First-principles data

NbO2Br2 [P-1]; r²SCAN+D4; net magnetic moment 0.00 μB per atom
LuNaSi [F-43m]; r2SCAN; energy above competing phases 336 meV/atom
BiHgPt2 [P-6m2]; linear response in r²SCAN; electron-phonon coupling λ in r2SCAN 0.37
ReMo2Ta5 [P4/mmm]; r2SCAN; net magnetic moment 0.00 μB per atom
defect chalcopyrite Ga2HgTe4; at 0 K, r²SCAN+rVV10; largest clamped Pockels coefficient r 7.96 pm/V; largest clamped n³r 252.6 pm/V; clamped n³r over the permittivity along the field in the best direction 18.14 pm/V
PdLuGe [P-62m]; r2SCAN; formation energy -0.91 eV per atom
anatase-type ZrO2; r²SCAN+rVV10; calculated least direct gap 4.71 eV [experiment: ZrO2 (monoclinic, P21/c): smallest direct gap 5.3 eV (electron energy loss spectroscopy)]
GeMoO4 [I4_1/a]; r2SCAN; density-of-states mass of the electrons 4.81 mₑ; electron mass in the lightest direction 0.65 mₑ; electron mass in the heaviest direction 15.9 mₑ; electrons' distance to the next band at their edge 0.70 eV; density-of-states mass of the holes 3.71 mₑ; hole mass in the lightest direction 0.88 mₑ
ThTe3 [P2_1/m]; r²SCAN+rVV10; density 7.15 g/cm³; energy above competing phases -24 meV/atom; cohesive energy 4.61 eV/atom [experiment: density 7.4 g/cm³ (ZrSe3 type, monoclinic, measured density, direct density measurement)]
In2NbTi2Li [P4/mmm]; r2SCAN; volume 18.5 Å³ per atom
Th2AsN2 [P-3m1]; r²SCAN+rVV10 (remark: the magnetic order is undecided); net magnetic moment 0.00 μB per atom
RbSeH [P4/nmm]; r²SCAN+rVV10; volume 25.4 Å³ per atom
Ra3Ga3NbSi2O14 [P1]; r2SCAN; electronic permittivity 3.42; lowest optical vibration at Γ 58 cm⁻¹; highest vibration at Γ, with the longitudinal shift 1021 cm⁻¹; mean frequency of the polar vibrations 124 cm⁻¹
V2SrTl4O8 [I4_1/a]; G0W0 with spin-orbit coupling; calculated band gap 4.35 eV
RbAgI4O12 [P1]; r2SCAN; formation energy -0.44 eV per atom
CuBe2BTe4 [I-4]; r2SCAN; net magnetic moment 0.00 μB per atom
SrCs2P2O7 [C2/c]; r2SCAN; net magnetic moment 0.00 μB per atom
ScOBr [Pmmn]; r²SCAN+rVV10 with independent particles and HSE06's gap, at 589 nm; birefringence at 589 nm, if that lies below the direct gap 0.187; refractive index at 589 nm, if that lies below the direct gap 1.98
stannite HgCu2SiTe4 [I-42m]; HSE06; formation energy -0.24 eV per atom
Ni2CaSi2 [I4/mmm]; r2SCAN; formation energy -0.51 eV per atom
SnGa3Sr2H3 [P3m1]; r²SCAN with spin-orbit coupling; valley splitting of the valence edge in r2SCAN 0.000 meV
NbPtNBr4 [C2]; r²SCAN+rVV10; volume 25.9 Å³ per atom
ordered CaTa0.5Nb0.5N2 [R-3m]; r²SCAN+rVV10; formation energy -1.48 eV per atom
Sn2CsIBr4 [I4/mcm]; r²SCAN+rVV10; formation energy -1.09 eV per atom
MgCa2PN [Ima2]; r2SCAN; static dielectric constant 21.4
Ca2RhH6 [Fm-3m]; r²SCAN, Reuss's bound at 300 K; Reuss bulk modulus at 300 K by r2SCAN 51.8 GPa
PtPd3Rb2O6 [R-3m]; r2SCAN; formation energy -0.93 eV per atom
SiAsH [P3m1]; r2SCAN; mean electron effective mass 0.28 electron masses
CrLi2O2F [P-3m1]; r²SCAN+U; formation energy -2.67 eV per atom
Y2PbI2 [P-3m1]; r²SCAN+rVV10; density-of-states mass of the electrons 1.09 mₑ; electron mass in the lightest direction 0.26 mₑ; electron mass in the heaviest direction 0.95 mₑ; electrons' distance to the next band at their edge 1.88 eV; density-of-states mass of the holes 1.67 mₑ; hole mass in the lightest direction 0.54 mₑ
ScNiAs [P-62m]; r²SCAN+rVV10; formation energy -1.07 eV per atom
Ba3Ge2C6H3 [P-6m2]; r2SCAN; net magnetic moment 0.00 μB per atom